First-principles data

| formula | symmetry | case | method | remark | result | experimental value |
|---|---|---|---|---|---|---|
| monoclinic W2Mo2CrC5 | Pm, #6 | Amm2 ordering, 25% unlike pairs | r2SCAN meta-GGA | - | density of states within about 0.4 eV of the Fermi level 0.219 states/eV per atom | - |
| monoclinic AgCuO2 | P21/c, #14 | - | DFT (PBEsol) | - | volume 11.4 Å³ per atom | volume 11.88 Å³/atom (diffraction) |
| tetragonal MnCo2In3 | P4/mmm, #123 | - | DFT (PBEsol) | - | transverse speed of sound in a polycrystal 2.396 km/s; elastic Debye temperature 321.9 K | - |
| tetragonal Pd2NiSn | P4/mmm, #123 | - | PET-OMat-S (machine-learned potential) | - | lowest optical phonon at the zone centre (negative if imaginary) 104.1 cm⁻¹ | - |
| monoclinic Ge5Se2I6 | C2/m, #12 | - | r2SCAN+rVV10 | - | formation energy -0.41 eV per atom | - |
| A15 V3Au | Pm-3n, #223 | under biaxial strain of +1.5% in the (111) plane, other dimensions fixed | r2SCAN meta-GGA | - | mean distance to the nearest neighbour 2.518 Å; shortest distance from V to its first shell of neighbours 2.447 Å; longest distance from V to its first shell of neighbours 3.026 Å | - |
| hexagonal Sc6PtS2 | P-62m, #189 | - | SCAN+rVV10 | - | density of states within about 0.2 eV of the Fermi level 1.066 states/eV per atom | - |
| hexagonal Mg3La3Pt2Li | P-62m, #189 | - | DFT (PBEsol) | - | volume 23.6 Å³ per atom | - |
| monoclinic Sc6TeSSe | Cm, #8 | - | DFT (PBEsol) | - | volume 20.5 Å³ per atom | - |
| tetragonal Al4GaN4As | I-4m2, #119 | +3% uniaxial strain parallel to [001] | r2SCAN meta-GGA | - | mean transverse strain -1.028 % | - |
| monoclinic NaHoO2 | C2/m, #12 | P2/m ordering, 50% unlike pairs | DFT (PBEsol) | - | density 6.731 g/cm³; mean distance to the nearest neighbour 2.331 Å | - |
| hexagonal Mg2PdAl | P63/mmc, #194 | - | HSE06 hybrid DFT | - | theoretical band gap 0.00 eV | - |
| tetragonal LaPt2Zn2 | I4/mmm, #139 | - | MACE-MPA-0 (machine-learned potential) | - | elastic constant C44 21.55 GPa; Poisson's ratio (Hill average) 0.393; longitudinal speed of sound in a polycrystal 3.305 km/s; transverse speed of sound in a polycrystal 1.387 km/s; elastic Debye temperature 172.6 K | - |
| orthorhombic ScSeF | Pmmn, #59 | - | vdW-DF | doubtful: it includes the strain energy of another functional's geometry | formation energy -2.86 eV per atom | - |
| rhombohedral cesium hexafluoroaurate(V) | R-3, #148 | - | RS-DDH | - | theoretical band gap 7.31 eV | - |
| rhombohedral In2Al3N3P2 | R3m, #160 | - | SevenNet-0 (machine-learned potential) | doubtful: it relaxed to a cell whose proportions differ from the given one's by over 8% | lowest optical phonon at the zone centre (negative if imaginary) 32.56 cm⁻¹ | - |
| tetragonal Cr5B3 | I4/mcm, #140 | under biaxial strain of +1.5% in the (001) plane, other dimensions fixed | SCAN+rVV10 | - | density of states within about 0.4 eV of the Fermi level 0.762 states/eV per atom; energy relative to the unstrained cell 9.125 meV/atom; mean in-plane stress, positive in tension 10.83 GPa | - |
| rhombohedral SnGeSeTe | R-3m, #166 | R-3m ordering, 12% unlike pairs | PET-MAD-S 1.6 (machine-learned potential) | - | energy relative to the R-3m order with 25% unlike pairs -0.197 meV/atom | - |
| orthorhombic TiCo6Al6 | Immm, #71 | biaxially strained by -1% in the (001) plane | SevenNet-l3i5 (machine-learned potential) | - | volume 12.7 Å³ per atom | - |
| rhombohedral Ga2SeTe2 | R3m, #160 | - | PET-OMat-S (machine-learned potential) | doubtful: it includes the strain energy of another functional's geometry | formation energy -0.21 eV per atom | - |
| tetragonal Cd3Zn2S5 | I-4m2, #119 | - | LAK | - | theoretical band gap 2.06 eV | - |
| tetragonal Pt4Ni5 | I4/mmm, #139 | - | DFT (PBEsol) | doubtful | net magnetic moment 0.49 μB per atom | - |
| triclinic C12H14MnN4O14 | P-1, #2 | pressure: 1 GPa | PBEsol+DMFT | - | theoretical band gap 0.97 eV | - |
| OCl2 | I41/amd | - | rev-vdW-DF2 | - | mean electron effective mass 0.66 electron masses | - |
| orthorhombic MnGaB | Cmmm, #65 | - | MACE-MPA-0 (machine-learned potential) | - | lowest optical phonon at the zone centre (negative if imaginary) 69.06 cm⁻¹ | - |
| monoclinic Rb3NaAu2Sb2 | Pm, #6 | at the lattice parameters of K3NaAu2Sb2 | SevenNet-0 (machine-learned potential) | - | shear modulus (Hill average) 4.34 GPa; Young's modulus (Hill average) 12.24 GPa; Poisson's ratio (Hill average) 0.411; longitudinal speed of sound in a polycrystal 2.228 km/s; transverse speed of sound in a polycrystal 0.865 km/s; elastic Debye temperature 91.17 K | - |
| MnCo2Pt9 | P4/mmm | - | PET-OMat-S (machine-learned potential) | - | bulk modulus 206 GPa | - |
| monoclinic Ta5Pd | C2/m, #12 | - | EAM (force field) | - | bulk modulus 179 GPa | - |
| InGa2NSb2 | Cm | - | PET-OMat-S (machine-learned potential) | - | shear modulus (Hill average) 26.52 GPa; Young's modulus (Hill average) 68.50 GPa; Poisson's ratio (Hill average) 0.291; longitudinal speed of sound in a polycrystal 3.916 km/s; transverse speed of sound in a polycrystal 2.125 km/s; elastic Debye temperature 244.3 K | - |
| rhombohedral Ti2GaC | R3m, #160 | - | PET-OMAD-S (machine-learned potential) | - | shear modulus (Hill average) 93.41 GPa; Young's modulus (Hill average) 227.4 GPa; elastic constant C11 272.5 GPa; elastic constant C12 75.59 GPa; elastic constant C13 67.82 GPa; elastic constant C33 242.7 GPa | - |
| tetragonal Ta5WCo4 | P4/mmm, #123 | - | DFT (PBEsol) | - | density of states within about 0.2 eV of the Fermi level 1.073 states/eV per atom | - |
| orthorhombic RuAuNi4Si6 | Pmm2, #25 | - | r2SCAN meta-GGA | - | volume 12.5 Å³ per atom | - |